## Na2SrUF8 (I-4m2, no. 119)
r²SCAN+U results
U spin moment magnitude (with SOC): 1.61 μ_B
total spin moment (SOC included): 1.90 μB per formula unit

## C14H13AuClN3 (P-1, no. 2)
r²SCAN+rVV10 results
H–C nearest-neighbor distance: 1.08 Å
N–C nearest-neighbor distance: 1.33 Å
Au–C nearest-neighbor distance: 1.97 Å
Au–Cl nearest-neighbor distance: 2.31 Å

## Ca2FeTaO6 (P2_1/m, no. 11)
r²SCAN+U results
convex hull distance ΔE_hull: 16 meV/atom
mass density: 5.84 g cm⁻³
formation enthalpy with spin-orbit coupling: -3.004 eV/atom

## ScTaFeRu (F-43m, no. 216)
r2SCAN results
Sc–Fe nearest-neighbor distance: 2.70 Å
Sc–Ru nearest-neighbor distance: 2.70 Å
Ta–Fe nearest-neighbor distance: 2.70 Å

## LaYAu2Ge2 (P3m1, no. 156)
HSE06 results
theoretical band-gap energy: 0.00 eV

## vistepite (Mn4SnH2Si4B2O18)
r²SCAN+U results
elastic constant C24: -6.9 GPa
elastic constant C25: -0.2 GPa
elastic constant C26: -1.7 GPa
elastic constant C34: -12.3 GPa
elastic constant C35: -2.6 GPa
elastic constant C36: -5.9 GPa

## CmBr2Cl (Pm, no. 6)
r²SCAN+rVV10 shifted to the HSE06 gap results
refractive index for 589 nm light polarised parallel to the a-axis: 2.05
refractive index at 589 nm normal to the ab plane: 2.07
real part of the refractive index for E ∥ b at 589 nm: 2.11

## KMnSn3O8 (Cm, no. 8)
r²SCAN+U results
mean net atomic charge of K from Bader analysis: 0.89 e
mean net atomic charge of Mn from Bader analysis: 1.86 e
mean net atomic charge of Sn from Bader analysis: 2.55 e
mean net atomic charge of O from Bader analysis: -1.30 e

## TiPdSn (P6_3/mmc, no. 194)
r2SCAN results
maximum ρλ over the transport axes: 24.2 ×10⁻¹⁶ Ω m²

## Ag2MnGaSe4 (I-4, no. 82)
r²SCAN+rVV10 results
Ga–Se nearest-neighbor distance: 2.41 Å
Mn–Se nearest-neighbor distance: 2.46 Å
Ag–Se nearest-neighbor distance: 2.60 Å

## Ca2Mg3Au9 (C222)
r2SCAN results
Drude plasma energy ħΩ_p: 4.94 eV
v_F,rms: 8.93 ×10⁵ m/s
product of resistivity and mean free path: 18.9 ×10⁻¹⁶ Ω m²
minimum plasma frequency: 4.68 eV
plasma frequency along the direction where it is highest: 5.17 eV
ρλ along the most favorable axis: 17.2 ×10⁻¹⁶ Ω m²

## ThCr2Si2-type HoIr2Si2
r2SCAN results
real relative permittivity (n² − k²) at 633 nm: 2.7
absorptive part ε_2 of the complex permittivity for 633 nm light: 15

## TiTaN (P3m1, no. 156)
r2SCAN results
Drude plasma energy ħΩ_p: 3.37 eV
v_F,rms: 4.70 ×10⁵ m/s
product of resistivity and mean free path: 21.8 ×10⁻¹⁶ Ω m²
minimum plasma frequency: 3.13 eV
plasma frequency along the direction where it is highest: 3.79 eV
ρλ along the most favorable axis: 18.4 ×10⁻¹⁶ Ω m²

## YNiIrSi2 (I-4m2, no. 119)
r2SCAN results
mean net atomic charge of Y from Bader analysis: 1.75 e
mean net atomic charge of Ni from Bader analysis: -0.29 e
mean net atomic charge of Ir from Bader analysis: -2.07 e
mean net atomic charge of Si from Bader analysis: 0.30 e

## Au3Cd (I4/mmm)
r2SCAN results
number of electrons in occupied 5d states per Au atom: 9.8
barycentre of the filled part of the Au 5d band referenced to the Fermi energy: -4.56 eV
number of electrons in occupied 4d states per Cd atom: 10
barycentre of the filled part of the Cd 4d band referenced to the Fermi energy: -9.43 eV

## FrTlCl2 (R-3m, no. 166)
r²SCAN+rVV10 results
convex hull distance ΔE_hull: 54 meV/atom
mass density: 5.50 g cm⁻³
formation enthalpy with spin-orbit coupling: -1.642 eV/atom

## Sc2ZrPd5 (Pbam, no. 55)
r2SCAN results
lightness (L*): 75
a*: 0.00
b* value: 3
chroma (C*_ab): 3

## GaSnTaO6 (P-31c, no. 163)
r2SCAN results
formation energy: -2.33 eV/atom

## BaSrCdAsP (Cmc21)
r²SCAN+rVV10 results
Cd–As nearest-neighbor distance: 2.71 Å
Cd–P nearest-neighbor distance: 2.75 Å
Sr–As nearest-neighbor distance: 3.05 Å
Ba–As nearest-neighbor distance: 3.25 Å

## CaHI2 (C2/m)
r²SCAN+rVV10 results
m_h* (DOS): 4.9 m_0
N_V (300 K): 2.7e+20 per cm³
valence-band separation E_v1 − E_v2: 0.00 eV

## potassium lanthanum fluoride (KLaF4) (Pnma, no. 62)
r2SCAN results
size of the La NMR quadrupolar coupling C_Q: 22.3 MHz
maximum lanthanum nuclear quadrupole resonance (NQR) frequency: 4.64 MHz

## KHfPS5 (C2/m)
r²SCAN+rVV10 shifted to the HSE06 gap results
refractive index at 589 nm at 8° to the c axis: 2.23
589 nm index of refraction with vibration direction approximately normal to (100): 2.35
real part of the refractive index for E ∥ b at 589 nm: 2.42

## TlSr2PuBr8 (P2/m, no. 10)
r²SCAN+U results
mean net atomic charge of Tl from Bader analysis: 0.71 e
mean net atomic charge of Sr from Bader analysis: 1.61 e
mean net atomic charge of Pu from Bader analysis: 1.97 e
mean net atomic charge of Br from Bader analysis: -0.74 e

## TmBO3 (C2/c)
r2SCAN results
cell volume per atom: 10.4 Å³ per atom
lab value: TmBO3 (P63/mcm): volume 10.88 Å³/atom (diffraction)